DFT results

* cubic Al4LaO12Y3 (Im-3m): DFT-LDA theoretical energy band gap 2.9 eV
* orthorhombic AsGa2InP2 (Imm2): r2SCAN meta-GGA theoretical energy band gap 1.2 eV
* orthorhombic C2SiW(010) slab (Pmn21), 13.3 Å film: r2SCAN meta-GGA theoretical energy band gap 0.0 eV
* Al2NP (P3m1), (11-20) surface, 8.7 Å film: DFT (PBE) theoretical energy band gap 1.1 eV
* half-Heusler NiSbSc(110) slab (F-43m), 10.7 Å film: BLYP theoretical energy band gap 0.0 eV [experiment: bulk NiSbSc (F-43m): band gap 0.38 eV (Arrhenius fit of resistivity)]
* monoclinic AgBr4In (P21/c): PBE+D3(BJ) theoretical energy band gap 0.7 eV
* CuAu-type GaInP2: GW (G0W0 from PBE) theoretical energy band gap 1.6 eV [experiment: GaInP2 (phase not stated): band gap 1.8 eV]
* Zr2AlN (P63/mmc), (10-10) surface, 11.3 Å film: r2SCAN meta-GGA theoretical energy band gap 0.0 eV
* monoclinic As2Br2HfTi (Pm), two-dimensional structure, 2 layers: PBE+D3(BJ) theoretical energy band gap 0.6 eV
* orthorhombic tantala(010) slab (Pmmn), 13.0 Å film: r2SCAN meta-GGA theoretical energy band gap 1.4 eV [experiment: bulk Ta2O5 (phase not stated): band gap 3.9 eV]
* diamond cubic silicon: GW (G0W0 from PBE) theoretical energy band gap 1.1 eV [experiment: band gap 1.12 eV (cubic, 298 K)]
* alpha-cristobalite silica(001) slab, 8.6 Å film: DFT-LDA theoretical energy band gap 3.6 eV [experiment: bulk SiO2 (P3221): optical gap 9.65 eV (low-loss EELS onset)]